Calculated properties

Al3B3N3SbP2 [No. 157]
functional: DD-r2SCANH
calculated minimum direct band gap: 1.461 eV
50th-percentile optical transition energy: 6.561 eV

Al4Ga2N3As3 [No. 156]
functional: PBEsol
calculated density: 4.361 g/cc
avg. NN distance rNN: 2.075 Å
a: 3.561 Å
unit-cell parameter c: 17.82 Å
avg. NN distance at the N site (4 neighbors): 2.057 Å

Mn3U2Si [No. 194]
functional: LDA
remark: doubtful
cell volume per atom: 13.7 Å³ per atom

Al6CrZr [No. 123]
functional: LDA+SOC
net magnetic moment μ: 0.17 μ_B/atom

Cu6TaVTe8 [P-4m2]
functional: PBEsol
orientationally averaged effective hole mass (harmonic average): 0.379 m_e

Au4Pt4Zr [No. 139]
functional: PET-OMat-S (machine-learned potential)
remark: without LO-TO splitting
maximum zone-center phonon frequency (no LO-TO splitting): 183 1/cm

HfWS4 [C2/m]
functional: r2SCAN+D3(BJ)
cell volume per atom: 19.7 Å³ per atom

Al2GeTe [No. 122], at 4 GPa
functional: r2SCAN
single-crystal elastic constant C33: 105.8 GPa
single-crystal elastic constant C44: 44.39 GPa
Poisson's ratio (Voigt–Reuss–Hill average): 0.297
polycrystalline longitudinal sound velocity: 5.304 km/s
vt (polycrystal): 2.848 km/s
Debye characteristic temperature from elastic data: 323.4 K

CoFe14Mn [No. 65], uniaxial [100] strain of -1%
functional: PBEsol
longest Mn bond length in the first coordination shell: 2.412 Å
mean ε_trans: 0.345 %

Bi3Ba6N2 [No. 139]
functional: r2SCAN+SOC
density of states within about 0.4 eV of the Fermi energy: 1.040 states/eV per atom

YRh2B2C [I4/mmm], at 20 GPa
functional: HSE12
density of states within about 0.2 eV of the Fermi energy: 0.190 states/eV per atom

sulfuric anhydride [No. 14], [001], [010] shear strain component = +4.5%
functional: optB88-vdW
orientationally averaged effective hole mass (harmonic average): 3.550 m_e

Ag4SiGeS6 [No. 8]
functional: MS1
electron band mass: 0.23 m_e

PtNi3Ti3Sb4 [No. 8]
functional: PBEsol
orientationally averaged effective hole mass (harmonic average): 0.749 m_e

AlInPAs [No. 156], +3% strain along the [1-100] axis, no transverse cell relaxation
functional: r2SCAN
electron band mass: 0.12 m_e

Pb2RuTaO6 [P4/mmm]
functional: LDA
remark: doubtful: the smearing may have much effect on the result
density of states within about 0.2 eV of the Fermi energy: 0.460 states/eV per atom
maximum site-projected spin moment: 0.001 Bohr magnetons

BiHgBaCs [No. 216]
functional: PET-MAD-S 1.6 (machine-learned potential)
arithmetic mean of the Voigt and Reuss shear moduli: 10.14 GPa
Hill Young's modulus EH: 26.36 GPa
single-crystal elastic constant C11: 32.37 GPa
single-crystal elastic constant C12: 16.82 GPa
single-crystal elastic constant C44: 12.11 GPa
Poisson's ratio (Voigt–Reuss–Hill average): 0.300

Pb2MgSn2Te5 [R-3m]
functional: r2SCAN
calculated density: 6.767 g/cc
avg. NN distance rNN: 3.156 Å
a: 4.499 Å
unit-cell parameter c: 55.20 Å
avg. NN distance at the Te site (6 neighbors): 3.185 Å

CuCaOTe [No. 129]
functional: SevenNet-0 (machine-learned potential)
cell volume per atom: 23.5 Å³ per atom

NbBi2KO6 [No. 12]
functional: r2SCAN
remark: doubtful: it includes the strain energy of another functional's geometry
formation energy: -2.02 eV atom⁻¹

RbTe [No. 189], at 1 GPa
functional: HSE06
change in cell volume: -7.068 %

Al2In2SbAs3 [No. 65]
functional: rMS-RPBEl
optical reflectance for 589 nm light: 59.09 %
refractive index n (λ = 589 nm): 5.062
refractive index n (λ = 193 nm): 0.884
extinction coefficient at 193 nm: 2.375

Nb8Ru [I4/mmm], -1% uniaxial strain along [100]
functional: PBEsol
cell volume per atom: 16.8 Å³ per atom

PdZr2Si2 [No. 71], uniaxial [010] strain of +3%
functional: LDA
density of states within about 0.2 eV of the Fermi energy: 0.637 states/eV per atom

MoPd5 [Cmmm]
functional: optB88-vdW
density of states within about 0.2 eV of the Fermi energy: 0.905 states/eV per atom

NbHf2C2N [No. 44]
functional: PBEsol
formation energy: -1.18 eV atom⁻¹

AlRuCo3Ti3 [No. 20]
functional: r2SCAN
cell volume per atom: 13.2 Å³ per atom

CsYbSe2 [P63/mmc]
functional: PET-OMat-S (machine-learned potential)
cell volume per atom: 31.9 Å³ per atom
measured: volume = 30.84 Å³/atom (153 K, diffraction)

Ni2ZnBr6 [No. 162], using the CdNi2Br6 cell parameters
functional: DD-r2SCANH
maximum site-projected spin moment: 1.642 Bohr magnetons

MoV2O6 [No. 162], +3.6% (0001) biaxial strain
functional: r2SCAN
cell volume per atom: 10.4 Å³ per atom

HfMnO4 [P21/c]
functional: MACE-MPA-0 (machine-learned potential)
cell volume per atom: 11.3 Å³ per atom

Ir2Mn [No. 63]
functional: PBEsol
remark: not the ground state; doubtful
density of states within about 0.2 eV of the Fermi energy: 0.961 states/eV per atom